{"compound": "VNbO4", "space_group": "Pmma", "method": "r²SCAN+D3(BJ)-ATM", "remark": "doubtful: it includes the strain energy of another functional's geometry", "formation energy [eV/atom]": -2.60}
{"compound": "cubic zirconium nitride", "method": "r²SCAN", "volume [Å³/atom]": 12.1, "lab value": "volume = 11.99 Å³/atom (diffraction)"}
{"compound": "Bi3AlO6", "space_group": "R3", "system": "ε_biax = -1.5% in the (0001) plane", "method": "GGA-PBE", "volume [Å³/atom]": 14.5}
{"compound": "Ni3B (trinickel boride)", "space_group": "Pnma", "system": "3 GPa", "method": "optB88-vdW", "volume [Å³/atom]": 9.3, "lab value": "Ni3B (Pnma) at ambient pressure: volume = 9.48 Å³/atom (293 K, diffraction)"}
{"compound": "TiNbRu4IrAl3", "space_group": "Amm2", "system": "ε_biax = -2.25% in the (100) plane, all other strains zero", "method": "PET-OMAD-S (machine-learned potential)", "energy relative to the unstrained cell [meV/atom]": 23.05, "mean in-plane stress, positive in tension [GPa]": -12.46}
{"compound": "InGa2P3", "space_group": "I-4m2", "method": "r²SCAN+D3(BJ)", "hole mass (harmonic mean over directions) [m_e]": 0.224}
{"compound": "Na2LiOs2O6", "space_group": "R-3", "method": "LDA", "density of states within about 0.4 eV of the Fermi level [states/eV per atom]": 0.471, "spin polarisation near the Fermi level [%]": 4.86, "largest spin moment on one atom [μB]": 0.160}
{"compound": "AuBi4", "space_group": "P4/nbm", "system": "lattice fixed to that of PtBi4", "method": "r²SCAN", "density of states at the Fermi level [states/eV per atom]": 0.515}
{"compound": "C15 NbCo2", "method": "GGA-PBE", "remark": "doubtful", "magnetic moment [μB/atom]": 0.02}
{"compound": "Al6MoO12", "space_group": "R-3", "method": "LDA", "remark": "doubtful", "electron effective mass [m_e]": 6.09}
{"compound": "InY2AlN4", "space_group": "P3m1", "system": "P3m1 ordered phase, 10% dissimilar pairs", "method": "rSCAN", "remark": "doubtful: it includes the strain energy of another functional's geometry", "formation energy [eV/atom]": -1.19}
{"compound": "beta-Ag2Te", "space_group": "P21/c", "method": "r²SCAN+rVV10", "calculated band gap [eV]": 0.00, "lab value": "band gap = 0.1 eV (α, monoclinic)"}
{"compound": "BaSrTa2O6", "space_group": "P4/mmm", "system": "uniaxially strained by -0.8% along [100]", "method": "GGA-PBEsol", "lattice constant c [Å]": 8.118, "density [g/cm³]": 8.554, "mean distance to the nearest neighbour [Å]": 2.182, "shortest distance from Ta to its first shell of neighbours [Å]": 2.003, "longest distance from Ta to its first shell of neighbours [Å]": 2.056, "mean transverse strain [%]": 0.196}
{"compound": "RbCuMnN2", "space_group": "P-4m2", "system": "6 GPa", "method": "GGA-PBEsol", "density of states within about 0.2 eV of the Fermi level [states/eV per atom]": 0.511, "spin polarisation near the Fermi level [%]": 42.55, "largest spin moment on one atom [μB]": 2.580}
{"compound": "NaIn", "space_group": "Pmmn", "method": "MACE-MPA-0 (machine-learned potential)", "volume [Å³/atom]": 28.0, "lab value": "NaIn (Fd-3m): volume = 24.63 Å³/atom (diffraction)"}
{"compound": "PbZnTe2", "space_group": "I4/mcm", "system": "at 1 GPa", "method": "AM05", "volume [Å³/atom]": 27.3}
{"compound": "Hg (mercury)", "space_group": "P6/mmm", "system": "uniaxially strained by -1.6% along [0001]", "method": "PET-MAD-S 1.6 (machine-learned potential)", "volume [Å³/atom]": 27.0, "lab value": "unstrained Hg (P21/c): volume = 45.13 Å³/atom (diffraction)"}
{"compound": "AuSe2NbO7", "space_group": "Cmcm", "method": "LDA", "calculated smallest direct gap [eV]": 0.751}
{"compound": "Nb3TiO8", "space_group": "P2/m", "system": "uniaxially strained by +0.75% along [001]", "method": "LDA", "density of states within about 0.4 eV of the Fermi level [states/eV per atom]": 0.459}
{"compound": "ramsdellite manganese dioxide", "space_group": "Pnma", "method": "GGA-PBE", "hole mass (harmonic mean over directions) [m_e]": 1.765, "largest spin moment on one atom [μB]": 2.597, "lab value": "MnO2 (rutile, P42/mnm): ordered moment = 2.34 μB (for Mn, neutron scattering)"}
{"compound": "Si3GeN4SeO", "space_group": "P1", "method": "mBJ", "remark": "doubtful", "hole mass (harmonic mean over directions) [m_e]": 3.958}
{"compound": "Li3BaGaTe4", "space_group": "P-43m", "method": "HSE06", "calculated band gap [eV]": 2.14}
{"compound": "delta-NbNi3", "method": "GGA-PBEsol", "density of states within about 0.2 eV of the Fermi level [states/eV per atom]": 0.677}
{"compound": "YTaO4", "space_group": "Cmc21", "system": "at 10 GPa", "method": "AM05", "calculated smallest direct gap [eV]": 3.686, "lab value": "YTaO4 (C2/c) at ambient pressure: optical gap = 5.0 eV (single crystal, absorption edge from Tauc plots of polarized transmittance)"}